According to PBE+U, AgMnTiO₄ (Pnma, no. 62) has an average volume per atom of 12.4 Å³ per atom. At the PET-OMAD-S (machine-learned potential) level, ZnF2 (Fm-3m) (at 2.5 GPa) shows an average volume per atom of 10.2 Å³ per atom. As measured, ZnF2 (P42/mnm) at ambient pressure has a volume of 11.56 Å³/atom (diffraction). According to SevenNet-0 (machine-learned potential), PbSiF₆ (lead fluorosilicate) (R3̄, no. 148) (+1% biaxial strain in the (10-10) plane) has an average volume per atom of 15.9 Å³ per atom. At the DFT-PBEsol level, Ta2MoHg (Fm-3m) shows an average volume per atom of 17.5 Å³ per atom.